At the PBE level, tetragonal Co2 Pd5 Sn1 (P4/mmm, no. 123) shows an atomic volume of 15 Å^3/atom. At the PBEsol level, monoclinic Au1 La1 Se2 (P2/c, no. 13) shows an atomic volume of 27 Å^3/atom. At the r2SCAN level, Cu3TaS4 (I-42m) shows an atomic volume of 19 Å^3/atom. At the r2SCAN level, cubic Lu2 Mg1 O4 (Fd-3m, no. 227) shows an atomic volume of 14 Å^3/atom. According to r²SCAN+rVV10, tetragonal Nb1 Te4 Tl3 (I-42m, no. 121) has an atomic volume of 39 Å^3/atom. At the r²SCAN+D4 level, CuGa6Sb7Te8Cl24 (P-1) shows an atomic volume of 31 Å^3/atom. According to r²SCAN+U, trigonal Ag1 Fe2 Na1 O4 (P-3m1, no. 164) has an atomic volume of 12 Å^3/atom. According to r²SCAN+U, triclinic Fe1 O3 Ti1 (P1, no. 1) has an atomic volume of 11 Å^3/atom. In the lab, Fe1 O3 Ti1 (R-3) shows a volume of 10.53 Å³/atom (diffraction). At the PBE0 level, tetragonal Au1 F4 Rb1 (I4/mcm, no. 140) shows an atomic volume of 20 Å^3/atom. When Au1 F4 Rb1 (I4/mcm) is measured, the volume is 18.86 Å³/atom (diffraction). According to r²SCAN+rVV10, orthorhombic Bi1 Cl3 (Pnma, no. 62) has an atomic volume of 26 Å^3/atom. Experiment gives Bi1 Cl3 (Pna21) a volume of 27.58 Å³/atom (diffraction). At the r²SCAN+rVV10 level, Ruddlesden-Popper Ba4Zr3S10 (I4/mmm, no. 139) shows an atomic volume of 26 Å^3/atom. According to r2SCAN, rhombohedral Au4 La3 (R-3, no. 148) has an atomic volume of 26 Å^3/atom. According to r2SCAN, rhombohedral O16 Rb4 Si4 Ti3 (R3m, no. 160) has an atomic volume of 16 Å^3/atom. According to r2SCAN, monoclinic C1 O8 Rb3 V1 (Cm, no. 8) has an atomic volume of 17 Å^3/atom. At the r2SCAN level, hexagonal C5 V1 W4 (P-6m2, no. 187) shows an atomic volume of 10 Å^3/atom. According to r2SCAN, rhombohedral F6 Mn1 V1 (R-3, no. 148) has an atomic volume of 13 Å^3/atom. According to PBE, RuN2 (Pnnm) has an atomic volume of 9 Å^3/atom. At the r2SCAN level, Li8GdAg (P4/mmm) shows an atomic volume of 21 Å^3/atom. At the r2SCAN level, rhombohedral Li3 P7 (R3c, no. 161) shows an atomic volume of 24 Å^3/atom. According to LAK, orthorhombic Li2 P1 Rb1 (Pmmn, no. 59) has an atomic volume of 23 Å^3/atom. At the PBE level, TiTa2O3 (P4/mmm) shows an atomic volume of 12 Å^3/atom. At the r²SCAN+rVV10 level, tetragonal Mo1 Nb4 Sn2 Ta1 (P-4m2, no. 115) shows an atomic volume of 18 Å^3/atom. According to PBE, AgGaSeS (I212121) has an atomic volume of 24 Å^3/atom. At the r²SCAN+U level, trigonal F6 Fe1 Li1 Pd1 (P312, no. 149) shows an atomic volume of 12 Å^3/atom. At the r²SCAN+U level, monoclinic Fe1 Li2 Mn1 O4 (C2/c, no. 15) shows an atomic volume of 9 Å^3/atom. According to r2SCAN, orthorhombic F4 O1 Th1 Tl2 (Amm2, no. 38) has an atomic volume of 19 Å^3/atom. At the r2SCAN level, orthorhombic Er7 Po2 Si2 (Imm2, no. 44) shows an atomic volume of 27 Å^3/atom. At the r2SCAN level, trigonal Eu1 F6 Si1 (P-31c, no. 163) shows an atomic volume of 15 Å^3/atom. According to r2SCAN, tetragonal N6 Nd3 W2 (I4/mmm, no. 139) has an atomic volume of 14 Å^3/atom. At the PBE level, tetragonal B6 Be4 Ca2 Ge3 (P4/mmm, no. 123) shows an atomic volume of 13 Å^3/atom. At the r²SCAN+U level, monoclinic Ni3 O8 Pt2 (C2/m, no. 12) shows an atomic volume of 12 Å^3/atom. According to r²SCAN+rVV10, RbFeTe2 (F222) has an atomic volume of 33 Å^3/atom.